DFT results

According to DFT (r2SCAN), FeNiF₆ (R-3, No. 148) (remark: doubtful: two programs disagree under PBEsol) has a unit-cell parameter a of 4.916 Å. According to DFT (r2SCAN), La₂Ni₃Ge (P-6m2, No. 187) has a unit-cell parameter a of 4.117 Å, a length of lattice vector c of 8.207 Å, a density ρ of 7.255 g/cc and a mean NN distance of 2.620 Å. According to DFT (r2SCAN), RbAgS (P-6m2, No. 187) has a unit-cell parameter a of 4.373 Å, a length of lattice vector c of 4.911 Å, a density ρ of 4.602 g/cc and a mean NN distance of 2.857 Å. At the DFT (PBEsol) level, MgCd2Se2Te (Cm) shows a unit-cell parameter a of 14.49 Å, a unit cell dimension b of 4.381 Å, a length of lattice vector c of 6.144 Å, a density ρ of 5.032 g/cc, a mean NN distance of 2.631 Å and a mean Cd–neighbor distance (4 nearest neighbors) of 2.698 Å. At the DFT (PBEsol) level, MnNi4 (I4/m) shows a unit-cell parameter a of 5.532 Å, a length of lattice vector c of 3.518 Å, a density ρ of 8.935 g/cc, a mean NN distance of 2.444 Å and a mean Ni–neighbor distance (12 nearest neighbors) of 2.477 Å. At the DFT (r2SCAN) level, BeHgS₂ (Cm, No. 8) ((001) biaxial strain, ε = +1.5%) shows a unit-cell parameter a of 12.62 Å, a unit cell dimension b of 3.761 Å, a length of lattice vector c of 6.705 Å, a density ρ of 5.783 g/cc, a mean NN distance of 2.227 Å and a shortest bond length from Hg to its first coordination sphere of 2.521 Å. According to DFT (r2SCAN), MgCdO₂ (R3m, No. 160) has a unit-cell parameter a of 3.373 Å, a length of lattice vector c of 17.07 Å, a density ρ of 4.997 g/cc, a mean NN distance of 2.022 Å, a shortest bond length from O to its first coordination sphere of 1.940 Å and a maximum distance from O to its first-shell neighbors of 2.202 Å. According to DFT (PBEsol), GdVO4 (P4/nbm) has a unit-cell parameter a of 5.479 Å, a length of lattice vector c of 4.736 Å, a density ρ of 6.357 g/cc, a mean NN distance of 1.839 Å, a shortest bond length from Gd to its first coordination sphere of 2.385 Å and a maximum distance from Gd to its first-shell neighbors of 2.385 Å. Measurements on GdVO4 (I41/amd) find a density of 5.47 g/cm³ (single crystal). According to DFT (r2SCAN), MgGa₂GeN₄ (I-4, No. 82) has a unit-cell parameter a of 4.506 Å, a length of lattice vector c of 9.097 Å, a density ρ of 5.258 g/cc and a mean NN distance of 1.919 Å. At the DFT (r2SCAN) level, Ba4ZnCd (Cmmm) shows a unit-cell parameter a of 5.974 Å, a unit cell dimension b of 15.39 Å, a length of lattice vector c of 5.974 Å, a density ρ of 4.397 g/cc, a mean NN distance of 3.569 Å and a mean Ba–neighbor distance (9 nearest neighbors) of 3.899 Å. At the DFT (r2SCAN) level, SiO₂ (Ibam, No. 72) shows a unit-cell parameter a of 4.849 Å, a unit cell dimension b of 10.77 Å, a length of lattice vector c of 8.929 Å, a density ρ of 2.568 g/cc, a mean NN distance of 1.609 Å and a shortest bond length from O to its first coordination sphere of 1.607 Å. When SiO2 (hexagonal quartz-like) is measured, the density is 2.65 g/cm³. At the DFT (r2SCAN) level, Ba₂HfSe₄ (I4/mmm, No. 139) shows a unit-cell parameter a of 5.162 Å, a length of lattice vector c of 16.42 Å, a density ρ of 5.837 g/cc and a mean NN distance of 2.788 Å. At the DFT (r2SCAN) level, TaRh2 (P21/m) shows a unit-cell parameter a of 3.803 Å, a unit cell dimension b of 3.928 Å, a length of lattice vector c of 6.310 Å, a density ρ of 14.29 g/cc, a mean NN distance of 2.671 Å and a mean Rh–neighbor distance (12 nearest neighbors) of 2.762 Å. According to DFT (r2SCAN), SnSiO4 (Cmmm) (+2% uniaxial strain along [001]) has a unit-cell parameter a of 6.200 Å, a unit cell dimension b of 6.407 Å, a length of lattice vector c of 3.009 Å, a density ρ of 5.856 g/cc, a mean NN distance of 1.837 Å and a shortest bond length from O to its first coordination sphere of 1.740 Å. At the DFT (r2SCAN) level, ZrAu₂Al (P6₃/mmc, No. 194) shows a unit-cell parameter a of 4.424 Å, a length of lattice vector c of 8.722 Å, a density ρ of 11.51 g/cc and a mean NN distance of 2.731 Å. At the DFT (r2SCAN) level, RhIn2 (Cmc21) (+1.5% uniaxial strain along [001]) shows a unit-cell parameter a of 3.033 Å, a unit cell dimension b of 12.98 Å, a length of lattice vector c of 6.759 Å, a density ρ of 8.304 g/cc, a mean NN distance of 2.675 Å and a shortest bond length from In to its first coordination sphere of 2.661 Å. According to DFT (r2SCAN), TiV4W (F-43m) has a unit-cell parameter a of 6.999 Å, a density ρ of 8.436 g/cc and a mean NN distance of 2.613 Å. According to DFT (r2SCAN), K2MgCdAs2 (P-4m2) has a unit-cell parameter a of 4.545 Å, a length of lattice vector c of 7.869 Å, a density ρ of 3.726 g/cc and a mean NN distance of 2.986 Å. At the DFT (r2SCAN) level, MoAs2 (C2/m) (at 5 GPa) shows a unit-cell parameter a of 8.990 Å, a unit cell dimension b of 3.283 Å, a length of lattice vector c of 7.674 Å, a density ρ of 8.268 g/cc, a mean NN distance of 2.519 Å and a shortest bond length from Mo to its first coordination sphere of 2.555 Å. When MoAs2 (C2/m) is measured, a = 9.064, b = 3.295, c = 7.715 Å (on the paper's own axes). At the DFT (r2SCAN) level, Pt₅In (C2/m, No. 12) shows a unit-cell parameter a of 4.883 Å, a unit cell dimension b of 8.560 Å, a length of lattice vector c of 4.844 Å, a density ρ of 18.96 g/cc, a mean NN distance of 2.804 Å and a mean In–neighbor distance (12 nearest neighbors) of 2.828 Å. At the DFT (r2SCAN) level, CdZn4Se4Te (R3m) shows a unit-cell parameter a of 4.113 Å, a length of lattice vector c of 51.13 Å, a density ρ of 5.436 g/cc, a mean NN distance of 2.496 Å, a shortest bond length from Te to its first coordination sphere of 2.629 Å and a maximum distance from Te to its first-shell neighbors of 2.738 Å. At the DFT (r2SCAN) level, CaIn₂Zn₂ (Fmmm, No. 69) shows a unit-cell parameter a of 6.210 Å, a unit cell dimension b of 6.197 Å, a length of lattice vector c of 11.62 Å, a density ρ of 5.950 g/cc, a mean NN distance of 2.733 Å and a mean In–neighbor distance (8 nearest neighbors) of 2.941 Å. According to DFT (r2SCAN), In₄PAsSb₂ (Pmm2, No. 25) (under 6 GPa) has a unit-cell parameter a of 4.317 Å, a unit cell dimension b of 4.317 Å, a length of lattice vector c of 12.11 Å, a density ρ of 5.949 g/cc, a mean NN distance of 2.615 Å and a shortest bond length from In to its first coordination sphere of 2.532 Å. According to DFT (r2SCAN), Si₇Ge₉ (P3m1, No. 156) has a unit-cell parameter a of 3.918 Å, a length of lattice vector c of 25.88 Å, a density ρ of 4.104 g/cc, a mean NN distance of 2.398 Å, a shortest bond length from Si to its first coordination sphere of 2.367 Å and a maximum distance from Si to its first-shell neighbors of 2.416 Å. According to DFT (r2SCAN), ScAgCd₂ (Fm-3m, No. 225) ((111) biaxial strain, ε = -0.8%) has a unit-cell parameter a of 6.775 Å, a density ρ of 8.066 g/cc, a mean NN distance of 2.924 Å, a shortest bond length from Cd to its first coordination sphere of 2.923 Å, a maximum distance from Cd to its first-shell neighbors of 2.967 Å and a strain perpendicular to the (111) plane of 0.466 %. At the DFT (r2SCAN) level, Ti₂Cr (Cmcm, No. 63) (+1.2% strain applied along the [010] axis) shows a unit-cell parameter a of 3.059 Å, a unit cell dimension b of 12.98 Å, a length of lattice vector c of 4.571 Å, a density ρ of 5.407 g/cc, a mean NN distance of 2.468 Å and a shortest bond length from Ti to its first coordination sphere of 2.464 Å. At the hybrid DFT (HSE06) level, FrRbAg₂Te₂ (P-3m1, No. 164) (under 1.5 GPa) shows a unit-cell parameter a of 4.795 Å, a length of lattice vector c of 10.57 Å, a density ρ of 6.149 g/cc, a mean NN distance of 3.121 Å, a shortest bond length from Fr to its first coordination sphere of 3.936 Å and a maximum distance from Fr to its first-shell neighbors of 3.940 Å. At the DFT (r2SCAN) level, AuAg (I4₁/amd, No. 141) shows a unit-cell parameter a of 4.123 Å, a length of lattice vector c of 8.186 Å, a density ρ of 14.55 g/cc and a mean NN distance of 2.905 Å. According to hybrid DFT (HSE06), CdZn₃O₄ (R3m, No. 160) ((11-20) biaxial strain, ε = -1.6%) has a unit-cell parameter a of 3.274 Å, a length of lattice vector c of 32.38 Å, a density ρ of 6.076 g/cc, a mean NN distance of 1.978 Å, a shortest bond length from Cd to its first coordination sphere of 2.125 Å and a maximum distance from Cd to its first-shell neighbors of 2.182 Å. At the DFT (r2SCAN) level, MgCd₂S₃ (P-3m1, No. 164) shows a unit-cell parameter a of 3.800 Å, a length of lattice vector c of 9.323 Å, a density ρ of 4.917 g/cc and a mean NN distance of 2.673 Å. At the DFT (PBEsol) level, KBaTi₂O₆ (Pmm2, No. 25) shows a unit-cell parameter a of 3.933 Å, a unit cell dimension b of 7.903 Å, a length of lattice vector c of 3.973 Å, a density ρ of 4.951 g/cc and a mean NN distance of 2.091 Å. At the DFT (r2SCAN) level, RbAlBr₆ (P1, No. 1) shows a unit-cell parameter a of 6.398 Å, a unit cell dimension b of 6.846 Å, a length of lattice vector c of 7.439 Å, a density ρ of 3.116 g/cc, a mean NN distance of 2.491 Å and a mean nearest-neighbor distance dNN(Br) of 2.348 Å.